Simulation summary

We ran r2SCAN on rutile MoO2 (space group #136) (+1.5% equibiaxial strain in (110)) and found that its atomic volume is 12 Å3/atom. Experimentally, unstrained MoO2 (P42/mnm) has a volume of 11.02 Å³/atom (diffraction).

We ran PBEsol on Al1 Cs2 F6 (space group #164) (at a pressure of 15 GPa) and found that its density of states N(E) averaged over approximately E_F ± 0.2 eV is 0.971 states/eV per atom, its arithmetic mean of the Voigt and Reuss shear moduli is 25.41 GPa, its polycrystalline Young's modulus (Hill) is 70.41 GPa, its elastic stiffness coefficient c11 is 130.8 GPa, its elastic stiffness coefficient c12 is 81.79 GPa and its elastic stiffness coefficient c13 is 94.11 GPa.

We ran PBEsol on Mo4VN4 (space group I4/m) and found that its density of states N(E) averaged over approximately E_F ± 0.2 eV is 0.450 states/eV per atom.

We ran MEAM (force field) on Co1 Ni5 (space group #65) and found that its bulk modulus B is 193 GPa.

When Ag1 Ca2 Pd2 (space group #15) is calculated with r2SCAN, the density of states N(E) averaged over approximately E_F ± 0.2 eV is 0.307 states/eV per atom, the arithmetic mean of the Voigt and Reuss shear moduli is 23.43 GPa, the polycrystalline Young's modulus (Hill) is 62.61 GPa, the isotropic Poisson ratio (VRH) is 0.336, the polycrystalline longitudinal sound velocity is 3.929 km/s and the transverse elastic wave velocity in the polycrystal is 1.952 km/s.

When SnCd2S2Se (space group I4mm) (+1.5% biaxial strain in the (110) plane) is calculated with r2SCAN, the out-of-plane strain normal to (110) is -0.883 %.

We ran PET-OMAD-S (machine-learned potential) on Al3 Co2 Cu1 (space group #139) (+6.75% shear deformation between [100] and [001]) and found that its ΔE vs. the undeformed cell is 21.32 meV per atom and its shearing stress (τ) is 8.652 GPa.

We ran PBEsol on Ga4AsBi3 (space group P-43m) and found that its density of states N(E) averaged over approximately E_F ± 0.2 eV is 0.084 states/eV per atom, its arithmetic mean of the Voigt and Reuss shear moduli is 22.92 GPa, its polycrystalline Young's modulus (Hill) is 59.08 GPa, its elastic stiffness coefficient c11 is 68.58 GPa, its elastic stiffness coefficient c12 is 35.66 GPa and its elastic stiffness coefficient c44 is 28.61 GPa.

When Au1 Ge4 K3 (space group #59) is calculated with LDA, the atomic volume is 28 Å3/atom. Experimentally, it has a volume of 30.13 Å³/atom (diffraction).

We ran WC on Lu2SSe2 (space group C2) (remark: doubtful: it includes the strain energy of another functional's geometry) and found that its total energy with respect to the Immm-ordered phase is -1.496 meV per atom.

We ran optB88-vdW on C1 S2 (space group #60) and found that its reciprocal of the direction-averaged inverse hole effective mass is 1.041 mₑ.

We ran HSE06 on Y2Sn (space group P4/nmm) and found that its bulk modulus B is 61 GPa.

When S2 Se2 Sn1 Zr1 (space group #8) (-3% equibiaxial strain in (010)) is calculated with PET-MAD-S 1.6 (machine-learned potential), the atomic volume is 24 Å3/atom.

When N4 Ru1 Zr4 (space group #87) is calculated with r2SCAN, the calculated density is 7.522 g/cm³, the average nearest-neighbor distance is 2.193 angstrom, the length of lattice vector a is 7.127 angstrom, the unit-cell edge length c is 4.537 angstrom and the mean distance d_avg of the 4 nearest atoms from the Ru site is 2.276 angstrom.

When Cs2LiRhF6 (space group Fm-3m) is calculated with MS2, the electron effective mass m* is 2.43 mₑ.

When Mn1 Se2 Te4 W2 (space group #156) is calculated with r²SCAN+rVV10 (remark: not the ground state), the atomic volume is 25 Å3/atom.

When Co3 Ga6 Ni2 Rh1 (space group #139) (at the lattice parameters of RhCo3Ni2Al6) is calculated with LDA (remark: doubtful), the largest local magnetic moment (spin contribution) is 0.001 Bohr magnetons.

When C10H6Se2 (space group #2) (+2% equibiaxial strain in (001)) is calculated with HSEsol, the theoretical energy band gap is 3.1 eV.

When C1 Ga1 Mn1 Nb1 (space group #187) is calculated with HSEsol, the density of states N(E) averaged over approximately E_F ± 0.2 eV is 0.182 states/eV per atom, the spin polarization near the Fermi level is -20.42 % and the largest local magnetic moment (spin contribution) is 3.404 Bohr magnetons.

When Nb3WTi2C6 (space group P-3m1) is calculated with r²SCAN+SOC, the formation energy per atom is -0.7 eV atom⁻¹.

We ran PET-OMat-S (machine-learned potential) on Al4 Ni1 Pt2 (space group #166) (remark: without LO-TO splitting) and found that its highest phonon wavenumber at q = 0 (without LO–TO splitting) is 329 cm-1.

We ran HSEsol on Sn3Cl4Br2 (space group P-3m1) and found that its theoretical minimum direct band gap is 3.013 eV.

We ran r²SCAN-L on La1 O3 Sc1 (space group #74) (remark: doubtful: the cell isn't fully relaxed) and found that its atomic volume is 13 Å3/atom. In experiments on La1 O3 Sc1 (Pnma), the volume is 13.31 Å³/atom (diffraction).

When Ga2 N5 Sc3 (space group #12) ((010) plane strained biaxially by +3%, remaining dimensions unchanged) is calculated with r2SCAN, the reciprocal of the direction-averaged inverse hole effective mass is 0.464 mₑ and the average of the two in-plane principal stresses (tension taken as positive) is 12.96 GPa.